Computed values

1. cubic Ne (neon) in Fm-3m: r2SCAN+D3(BJ) (remark: doubtful: two programs disagree under rVV10) cell volume per atom 17 Å³/atom
2. rutile tantalum(IV) oxide, +1.5% axial strain in the [100] direction: PET-MAD-S 1.6 (machine-learned potential) cell volume per atom 12 Å³/atom; vs measured: unstrained TaO2 (I41/a): volume = 11.31 Å³/atom (diffraction)
3. cubic indium digermanate, (111)-plane biaxial strain: +1.5%: r2SCAN meta-GGA cell volume per atom 11 Å³/atom; vs measured: unstrained In2Ge2O7 (C2/m): volume = 12.54 Å³/atom (diffraction)
4. tetragonal perovskite strontium tin oxide: DFT (PBEsol) cell volume per atom 13 Å³/atom; vs measured: SrSnO3 (Pnma): volume = 13.13 Å³/atom (diffraction)